Calculated properties

Se (space group Pmma)
functional: PBE
volume per atom: 24.2 A^3/atom
experimental value: Se (P21/c): volume = 28.47 Å³/atom (173 K, diffraction)

Li2PdAg (space group Fm-3m)
functional: r²SCAN
remark: without LO-TO splitting
maximum zone-center phonon frequency (no LO-TO splitting): 410 cm^-1

Ba3P4 (space group Fdd2)
functional: PBEsol
volume per atom: 28.9 A^3/atom
experimental value: volume = 29.74 Å³/atom (diffraction)

GaPO4 (space group I-4)
functional: LDA
volume per atom: 14.4 A^3/atom
experimental value: GaPO4 (P3121): volume = 12.60 Å³/atom (173 K, diffraction)

ZnCr2O4 (space group I41/amd)
functional: PBEsol
net spin moment: 0.00 μB/atom

CaPbZr2O6 (space group P4mm)
functional: HSE06@PBE
computed smallest direct gap: 4.925 eV

MgZnO2 (space group R-3m)
functional: HSE06@PBE
computed energy band gap: 4.47 eV
experimental value: Mg0.5Zn0.5O (alloy): band gap = 4.5 eV (film, metastable solid solution)

Sn3SeO6 (space group P-1), -1.6% (001) biaxial strain
functional: rev-vdW-DF2
remark: doubtful
orientationally averaged effective hole mass (harmonic average): 1.973 m₀

chalcopyrite ZnSiAs2 (space group I-42d)
functional: MS2
volume per atom: 21.3 A^3/atom

Na2Mg3Te4 (space group P-43m)
functional: LDA
effective mass of electrons: 0.18 m₀

Pt2Ni3Ge2Si3 (space group P3m1), external pressure of 12 GPa
functional: PBEsol
volume per atom: 13.9 A^3/atom

CdAs (space group F-43m)
functional: LAK
remark: doubtful: it includes the strain energy of another functional's geometry
formation enthalpy: 0.14 eV/atom

2H delafossite CuInO2, -0.8% (11-20) biaxial strain
functional: PBEsol
computed energy band gap: 0.41 eV

PbSnSSe (space group Pmm2)
functional: PET-OMat-S (machine-learned potential)
volume per atom: 28.2 A^3/atom

CrB4 (space group Immm), +3% biaxial strain in the (010) plane
functional: PET-OMAD-S (machine-learned potential)
volume per atom: 7.7 A^3/atom
experimental value: unstrained CrB4 (Immm): volume = 7.45 Å³/atom (diffraction)

TiMoS4 (space group P-6m2)
functional: LDA
remark: doubtful
DOS near E_F (about ±0.2 eV): 0.225 states/eV per atom

ZnN4H8Br2 (space group C2/m), under biaxial strain of +2% in the (001) plane, other dimensions fixed
functional: PBEsol
computed energy band gap: 4.17 eV

LuNbSe6, sheet
functional: MACE-MPA-0 (machine-learned potential)
remark: doubtful
formation enthalpy: -0.86 eV/atom

YLuCl6, 2D slab, under an in-plane biaxial strain of +0.75%
functional: PBEsol
remark: without LO-TO splitting
maximum zone-center phonon frequency (no LO-TO splitting): 291 cm^-1

SbAlP2 (space group P-4m2)
functional: PBEsol
volumetric mass density: 3.581 g cm⁻³
mean NN distance: 2.447 Å
a: 3.963 Å
c-axis lattice parameter: 6.221 Å
⟨d_NN⟩ (Sb site, 4-fold coordination): 2.688 Å

BN (space group P-6m2)
functional: PBEsol
remark: doubtful: it includes the strain energy of another functional's geometry
energy difference ΔE with respect to the P63/mmc phase: -1.36 meV atom⁻¹

gamma-WO3
functional: HSE06@PBE
remark: doubtful: the cell's symmetry or starting geometry may have kept it from a lower structure
computed energy band gap: 2.79 eV
experimental value: band gap = 2.6 eV (bulk)

InGa3SeS3 (space group P3m1), -1% strain applied along the [0001] axis
functional: PBE+D3(BJ)
volume per atom: 23.2 A^3/atom

Al2AsSb (space group P-4m2), under biaxial strain of +3% in the (001) plane, other dimensions fixed
functional: revPBE
effective mass of electrons: 0.07 m₀